Simulation summary

Within HSE06, TiTaMnNi (F-43m) (on the lattice of TiTaMnIr) is found to have a net spin moment of 0.5 μB per atom.
Within PBEsol+SOC, KErS$_{2}$ (R-3m) (remark: not the ground state) is found to have a net spin moment of 0.7 μB per atom.
ReRhCoSi (F-43m) was studied in PBEsol+SOC, where its net spin moment equals 0.4 μB per atom.
In experiments on unstrained Fe0.2Co0.8 (alloy), the saturation moment per atom is 1.95 μB. Within LDA, FeCo$_{4}$ (R-3m) (on the lattice of IrCo4) is found to have a net spin moment of 1.8 μB per atom.
defect chalcopyrite MnGa$_{2}$S$_{4}$ (-3% biaxial strain in the (001) plane) was studied in HSE06, where its net spin moment equals 0.7 μB per atom.
FeSn$_{2}$ (Fmmm) was studied in LDA, where its net spin moment equals 0.0 μB per atom.
When Mn3Ge (D0_22, I4/mmm) is measured, the saturation moment per atom is 0.23 μB (298 K, composition Mn3.4Ge). Within r2SCAN+SOC, Cu3Au-type Mn$_{3}$Ge is found to have a net spin moment of 2.4 μB per atom.
Within LDA, ordered VSeBr$_{0.25}$Cl$_{0.75}$ (Cm) is found to have a net spin moment of 0.7 μB per atom.
PdPtNi$_{2}$ (P4/mmm) was studied in r2SCAN+SOC, where its net spin moment equals 0.6 μB per atom.
Within BEEF-vdW, FeIr2Cd3 (P4/mmm) (remark: not the ground state) is found to have a net spin moment of 0.5 μB per atom.
Within PBEsol, InNiF$_{6}$ (R-3) is found to have a net spin moment of 0.1 μB per atom.
Within PBEsol, Mn$_{3}$Pb (Pm-3m) (remark: not the ground state) is found to have a net spin moment of 1.8 μB per atom.
Within HSEsol, B2 NiMn (Pm-3m) (+1.6% uniaxial strain along [110], other dimensions held) is found to have a net spin moment of 2.5 μB per atom.
Measurements on unstrained Fe2CoSi (F-43m) find a saturation moment per atom of 1.22 μB (polycrystal, 5 K, SQUID magnetometry at 5 T). inverse Heusler Fe$_{2}$CoSi (+1.5% biaxial strain in the (001) plane, other dimensions held) was studied in HSE06 (remark: doubtful: the run may have ended in a false, metastable or unconverged electronic or spin state), where its net spin moment equals 1.7 μB per atom.
Within r2SCAN, VCrRu$_{2}$ (P4/mmm) is found to have a net spin moment of 0.7 μB per atom.
MoSTe (C2/m) (on the lattice of HfSTe) was studied in rVV10, where its net spin moment equals 0.5 μB per atom.
Within r2SCAN, Sc$_{3}$ZrTi$_{2}$Co$_{6}$ (Cmmm) (remark: doubtful: two programs disagree under PBEsol) is found to have a net spin moment of 0.3 μB per atom.
Within r2SCAN, MnAl (Pm-3m) (+1% biaxial strain in the (111) plane) is found to have a net spin moment of 1.7 μB per atom.
Mn$_{2}$As (P4/nmm) was studied in LDA, where its net spin moment equals 1.8 μB per atom.
Within PBEsol, Fe$_{6}$ZnSi (P4/mmm) is found to have a net spin moment of 1.4 μB per atom.
NiSc$_{2}$SiO$_{6}$ (R-3) was studied in LDA, where its net spin moment equals 0.2 μB per atom.
Ba$_{2}$V$_{2}$Se$_{2}$OF$_{2}$ (I4/mmm) (-0.75% uniaxial strain along [100]) was studied in HSE06 (remark: not the ground state), where its net spin moment equals 0.7 μB per atom.
Within revTPSS, Sr$_{2}$FeNbO$_{6}$ (Fm-3m) (remark: not the ground state) is found to have a net spin moment of 0.5 μB per atom.
Within rVV10, Hf$_{2}$VS$_{3}$Te$_{3}$ (P3m1) is found to have a net spin moment of 0.1 μB per atom.